First-principles data

Ru4BiP (P4mm) by LAK → average volume per atom 16.7 Å³/atom
cubic perovskite strontium titanate, ε_biax = +3% in the (001) plane by PET-OMAD-S (machine-learned potential) → average volume per atom 12.3 Å³/atom [measured: unstrained SrTiO3 (Pm-3m): volume 11.91 Å³/atom (diffraction)]
ordered Ga0.5Al0.5N (Pm) by r2SCAN → average volume per atom 10.9 Å³/atom
ordered Sn0.375Ge0.625 (P3m1), ε_biax = -1% in the (0001) plane by PBEsol → average volume per atom 26.7 Å³/atom
Pb2InTaO6 (lead indium tantalate) (P4/mmm) by LDA → average volume per atom 13.4 Å³/atom
tantalum germanide TaGe (P6_3/mmc) by SevenNet-0 (machine-learned potential) → average volume per atom 22.5 Å³/atom
half-Heusler LiMgP (F-43m), +1% strain applied along the [110] axis by r2SCAN → average volume per atom 18.0 Å³/atom
ordered Cd0.6Hg0.4Te (R3m) by PET-OMat-S (machine-learned potential) → average volume per atom 36.6 Å³/atom
SiO2 (P6222), -3% biaxial strain in the (11-20) plane by PBEsol → average volume per atom 13.4 Å³/atom [measured: unstrained SiO2 (P6222): volume 13.23 Å³/atom (diffraction)]
ordered AlSe0.75S0.25 (P3m1) by PBEsol+D3 → average volume per atom 23.3 Å³/atom
Ti-W-Ni-Al compound TiWNi3Al3 (R3m) by PBEsol → average volume per atom 13.1 Å³/atom
anti-CdI2-type silver oxide, ε_biax = +1.5% in the (0001) plane by LDA → average volume per atom 13.6 Å³/atom [measured: unstrained Ag2O (Pn-3m): volume 17.98 Å³/atom (diffraction)]